compound, space group, system, theory, remark, result, observed
Cd2RbCsF6, No. 225, -1% strain applied along the [111] axis, PBE, doubtful, orientationally averaged effective hole mass (harmonic average) 1.012 m_e, -
rock-salt SnTe, Fm-3m, -, PET-MAD-S 1.6 (machine-learned potential), -, VRH shear modulus G 20.09 GPa; E_Hill 51.22 GPa; elastic modulus C11 100.3 GPa; elastic modulus C12 6.71 GPa; elastic modulus C44 10.46 GPa; Poisson's ratio (Hill) 0.275, "shear modulus = 19.7 GPa (ultrasonic pulse echo), Young's modulus = 51.2 GPa (ultrasonic pulse echo), C11 = 109.3 GPa (cubic, 293 K), C12 = 2.1 GPa (cubic, 293 K), C44 = 11.72 GPa (298 K), Poisson's ratio = 0.267 (isotropic average of measured elastic constants)"
bcc niobium, -, -, PET-OMAD-S (machine-learned potential), -, VRH shear modulus G 22.19 GPa; E_Hill 63.40 GPa; elastic modulus C11 196.3 GPa; elastic modulus C12 123.0 GPa; elastic modulus C44 15.66 GPa, "shear modulus = 38 GPa (annealed), Young's modulus = 100 GPa (bcc), C11 = 245 GPa (single crystal, 298 K), C12 = 139 GPa (bcc, single crystal), C44 = 28.7 GPa (bcc, 298 K)"
LuS2, No. 129, -, LDA+U, -, density of states within about 0.2 eV of the Fermi energy 0.142 states/eV per atom, -
CuAsF4, No. 65, 8 GPa, PBEsol, -, atomic volume 12.2 Å3/atom, -
cubic SrTiO3, Pm-3m, at 2 GPa, revPBE, -, atomic volume 12.3 Å3/atom, SrTiO3 (Pm-3m) at ambient pressure: volume = 11.85 Å³/atom (diffraction)
AuLaCaSi3, No. 38, -1.5% (001) biaxial strain, CHGNet 0.3.0 (machine-learned potential), -, atomic volume 21.8 Å3/atom, -
CdAs2 (cadmium diarsenide), No. 98, "biaxially strained by +2% in the (001) plane, cell otherwise fixed", B3LYP, -, calculated smallest direct gap 1.684 eV, -
Re2Mo2SSe7, No. 156, 2 GPa, r2SCAN+rVV10, -, density of states within about 0.4 eV of the Fermi energy 0.556 states/eV per atom, -
VSc2, No. 187, -, SevenNet-0 (machine-learned potential), -, VRH shear modulus G 15.18 GPa; E_Hill 41.88 GPa; elastic modulus C11 86.68 GPa; elastic modulus C12 62.02 GPa; elastic modulus C13 30.33 GPa; elastic modulus C33 103.2 GPa, -
PtNiSi2, P4mm, -, LDA, -, formation energy per atom -0.56 eV/atom, -
NiLaSi, No. 109, -3% (001) biaxial strain, PET-OMat-S (machine-learned potential), -, atomic volume 20.0 Å3/atom, -
Al2GaInN4, No. 111, -, PBE0@PBE, -, calculated band-gap energy 3.72 eV, -
MoSe2 (molybdenum diselenide), -, sheet, PBEsol, doubtful, electron effective mass m* 0.54 m_e, -
Co5Fe3, No. 25, +1.5% strain applied along the [001] axis, MACE-MPA-0 (machine-learned potential), -, strain-induced change in total energy 1.746 meV/atom; uniaxial stress (tension positive) 3.269 GPa, -
Al2Ni, No. 164, -1.6% strain applied along the [0001] axis, optB88-vdW, doubtful, average Fermi velocity 5.939 10⁵ m/s, -
SnGe2TeS2Se3, -, sheet, PBEsol, -, density of states within about 0.2 eV of the Fermi energy 0.264 states/eV per atom, -
α-gallium, -, +2.4% (100) biaxial strain, SevenNet-l3i5 (machine-learned potential), without LO-TO splitting, highest-frequency Γ mode without LO–TO splitting 173 1/cm, unstrained Ga (Cmce): highest zone-centre phonon = 246 cm⁻¹ (Raman scattering)
MoWTe4, No. 164, +1.5% (0001) biaxial strain, rev-vdW-DF2, -, atomic volume 25.9 Å3/atom, -
NbTaAg2O6, No. 5, -, r2SCAN, -, orientationally averaged effective hole mass (harmonic average) 1.344 m_e, -
Pd (palladium), No. 225, -3% (001) biaxial strain, PW91, -, density of states within about 0.2 eV of the Fermi energy 2.093 states/eV per atom; average Fermi velocity 2.884 10⁵ m/s; strain-induced change in total energy 12.14 meV/atom; average in-plane stress (tensile positive) -4.634 GPa, -
ZnMn3Te4, No. 215, -, r2SCAN, -, net magnetic moment μ 1.88 Bohr magnetons per atom, -
rhombohedral cadmium metastannate, -, -, PBEsol, -, calculated band-gap energy 1.04 eV, band gap = 3.07 eV (ilmenite)
Zr2PbCaO6, No. 121, -, HSEsol, -, calculated smallest direct gap 4.405 eV, -